Compound; Symmetry; Case; Method; Remark; Result; experiment
Hg₂Na; Fd-3m; same cell size and shape as NaAg₂; DFT (LDA); -; average DOS within approximately ±0.2 eV of the Fermi level 0.294 states/eV per atom; -
TaGa3; Pm-3m; -; rSCAN; -; average DOS within approximately ±0.2 eV of the Fermi level 0.585 states/eV per atom; -
Al₂SrSi₂; P-3m1; -; DFT (LDA); -; average DOS within approximately ±0.2 eV of the Fermi level 0.154 states/eV per atom; -
GaAu; P2₁3; same cell size and shape as PdGa; optB88-vdW; doubtful; average DOS within approximately ±0.2 eV of the Fermi level 0.226 states/eV per atom; -
CsCl-type RuZr; -; -; DFT-PBEsol; -; "average DOS within approximately ±0.2 eV of the Fermi level 0.307 states/eV per atom; average electron speed at the Fermi level 6.942 10⁵ m/s; Voigt–Reuss–Hill shear modulus 85.23 GPa; Young's modulus (Voigt–Reuss–Hill average) 223.8 GPa; elastic constant C11 357.3 GPa; elastic constant C12 120.7 GPa"; -
AlB2-type niobium diboride; -; under 4 GPa pressure; DFT-PBE; -; "average DOS within approximately ±0.2 eV of the Fermi level 0.346 states/eV per atom; average electron speed at the Fermi level 8.157 10⁵ m/s"; -
rhodium monotelluride; P6₃/mmc; -; AM05; -; average DOS within approximately ±0.2 eV of the Fermi level 0.632 states/eV per atom; -
φ-In₂Ag; -; -; DFT (r2SCAN); -; average DOS within approximately ±0.2 eV of the Fermi level 0.378 states/eV per atom; -
NbTa₂CN₂; P3m1; -; DFT (LDA); -; average DOS within approximately ±0.2 eV of the Fermi level 0.397 states/eV per atom; -
Ru₂TaTi; P4/mmm; -; DFT (LDA); -; "average DOS within approximately ±0.2 eV of the Fermi level 0.773 states/eV per atom; average electron speed at the Fermi level 3.317 10⁵ m/s"; -
VTaC2; P-6m2; -; DFT (r2SCAN); -; "average DOS within approximately ±0.2 eV of the Fermi level 0.537 states/eV per atom; average electron speed at the Fermi level 4.699 10⁵ m/s; orientationally averaged unscreened plasma frequency 5.432 eV; in-plane Drude plasma frequency 4.625 eV; bare c-axis plasma frequency ωp,c 6.763 eV; direction-averaged resistivity scaling figure of merit (ρ0λ) 8.644 10⁻¹⁶ Ω m²"; -
AlGa₂Zr; Fm-3m; -; AM05; -; "average DOS within approximately ±0.2 eV of the Fermi level 0.901 states/eV per atom; average electron speed at the Fermi level 4.590 10⁵ m/s"; -
TaHfN₂; P-3m1; -; AM05; -; "average DOS within approximately ±0.2 eV of the Fermi level 0.401 states/eV per atom; average electron speed at the Fermi level 5.001 10⁵ m/s"; -
copper; -; under 1.5 GPa pressure; DFT-PBE; -; "average DOS within approximately ±0.2 eV of the Fermi level 0.304 states/eV per atom; average electron speed at the Fermi level 10.89 10⁵ m/s"; -
ZrHf₂C₂N; P3m1; -; DFT (r2SCAN); -; "average DOS within approximately ±0.2 eV of the Fermi level 0.153 states/eV per atom; Voigt–Reuss–Hill shear modulus 194.7 GPa; Young's modulus (Voigt–Reuss–Hill average) 464.0 GPa; elastic constant C11 511.4 GPa; elastic constant C12 121.0 GPa; elastic constant C13 123.1 GPa"; -
Ga₂La; P6/mmm; -; revPBE; -; "average DOS within approximately ±0.2 eV of the Fermi level 0.543 states/eV per atom; average electron speed at the Fermi level 4.687 10⁵ m/s"; -
lanthanum monotelluride; Fm-3m; same cell size and shape as InTe; PBEsol+SOC; -; "average DOS within approximately ±0.2 eV of the Fermi level 0.589 states/eV per atom; average electron speed at the Fermi level 7.284 10⁵ m/s"; -
rock-salt ScP; Fm-3m; -; PBEsol+SOC; -; average DOS within approximately ±0.2 eV of the Fermi level 0.129 states/eV per atom; -
W₃ZrN₄; Pm-3m; -; DFT-PBE; doubtful; average DOS within approximately ±0.2 eV of the Fermi level 0.549 states/eV per atom; -
Be; P63/mmc; at 4.5 GPa; DFT-PBE; -; average DOS within approximately ±0.2 eV of the Fermi level 0.058 states/eV per atom; -
rutile-type iridium dioxide; -; under 1.5 GPa pressure; DFT (r2SCAN); -; "average DOS within approximately ±0.2 eV of the Fermi level 0.469 states/eV per atom; orientationally averaged unscreened plasma frequency 3.942 eV; in-plane Drude plasma frequency 4.271 eV; bare c-axis plasma frequency ωp,c 3.182 eV; direction-averaged resistivity scaling figure of merit (ρ0λ) 11.91 10⁻¹⁶ Ω m²; ρλ figure of merit for basal-plane transport 10.56 10⁻¹⁶ Ω m²"; -
Pt₂Nb; Immm; -; DFT (LDA); -; "average DOS within approximately ±0.2 eV of the Fermi level 0.521 states/eV per atom; average electron speed at the Fermi level 6.416 10⁵ m/s"; -
β-Sn; I41/amd; at 8 GPa; DFT-PBE; -; "average DOS within approximately ±0.2 eV of the Fermi level 0.428 states/eV per atom; average electron speed at the Fermi level 13.53 10⁵ m/s; orientationally averaged unscreened plasma frequency 9.540 eV; in-plane Drude plasma frequency 9.767 eV; bare c-axis plasma frequency ωp,c 9.069 eV; direction-averaged resistivity scaling figure of merit (ρ0λ) 7.936 10⁻¹⁶ Ω m²"; -
CdTi₂; I4/mmm; (001) biaxial strain, ε = -0.8%; PW91; -; "average DOS within approximately ±0.2 eV of the Fermi level 0.615 states/eV per atom; average electron speed at the Fermi level 2.992 10⁵ m/s"; -
Al₂Ti₃HfC₂; P3m1; -; DFT-PBEsol; -; "average DOS within approximately ±0.2 eV of the Fermi level 0.338 states/eV per atom; Voigt–Reuss–Hill shear modulus 115.5 GPa; Young's modulus (Voigt–Reuss–Hill average) 273.0 GPa; elastic constant C11 309.9 GPa; elastic constant C12 65.16 GPa; elastic constant C13 66.43 GPa"; -
Ge₂SiC; P-4m2; (001) biaxial strain, ε = -1.5%; r²SCAN+rVV10; -; "average DOS within approximately ±0.2 eV of the Fermi level 0.048 states/eV per atom; E_strain 5.370 meV/atom; mean in-plane stress σ∥ (positive = tensile) -3.559 GPa"; -
iridium; -; sheared by +1.8% between the [001] and [110] axes; DFT (r2SCAN); -; "average DOS within approximately ±0.2 eV of the Fermi level 0.877 states/eV per atom; average electron speed at the Fermi level 8.140 10⁵ m/s; orientationally averaged unscreened plasma frequency 10.84 eV; direction-averaged resistivity scaling figure of merit (ρ0λ) 3.699 10⁻¹⁶ Ω m²; E_strain 4.035 meV/atom; τ 5.082 GPa"; Ir (Fm-3m): product of resistivity and mean free path 3.8 10⁻¹⁶ Ω m² (film, 295 K, by Fuchs' model, Fuchs-Sondheimer fit of resistivity against thickness)
B2 TiRu; Pm-3m; +0.5% biaxial strain in the (001) plane; DFT-PBEsol; -; "average DOS within approximately ±0.2 eV of the Fermi level 0.268 states/eV per atom; average electron speed at the Fermi level 6.578 10⁵ m/s; orientationally averaged unscreened plasma frequency 4.913 eV; in-plane Drude plasma frequency 4.922 eV; bare c-axis plasma frequency ωp,c 4.896 eV; direction-averaged resistivity scaling figure of merit (ρ0λ) 14.75 10⁻¹⁶ Ω m²"; -
TaVSi₂; P-6m2; -; DFT (r2SCAN); doubtful; "average DOS within approximately ±0.2 eV of the Fermi level 0.575 states/eV per atom; near-EF spin polarization 24.58 %; max. atomic spin moment ms 1.209 μB"; -
vacancy-ordered double perovskite Cs2WCl6; Fm-3m; -; DFT (LDA); -; average DOS within approximately ±0.2 eV of the Fermi level 1.089 states/eV per atom; -
alpha-titanium; -; (0001) biaxial strain, ε∥ = -3.6%, ε⊥ = 0; DFT (r2SCAN); -; "average DOS within approximately ±0.2 eV of the Fermi level 0.856 states/eV per atom; orientationally averaged unscreened plasma frequency 3.981 eV; in-plane Drude plasma frequency 3.834 eV; bare c-axis plasma frequency ωp,c 4.260 eV; direction-averaged resistivity scaling figure of merit (ρ0λ) 11.99 10⁻¹⁶ Ω m²; ρλ figure of merit for basal-plane transport 13.53 10⁻¹⁶ Ω m²"; unstrained Ti (P63/mmc): plasma energy 2.52 eV (Drude fit by eye to infrared optical constants)
GaCuAg; P3m1; -; DFT-PBEsol; -; "average DOS within approximately ±0.2 eV of the Fermi level 0.303 states/eV per atom; average electron speed at the Fermi level 9.784 10⁵ m/s; Voigt–Reuss–Hill shear modulus 27.92 GPa; Young's modulus (Voigt–Reuss–Hill average) 77.42 GPa; elastic constant C11 151.0 GPa; elastic constant C12 104.0 GPa"; -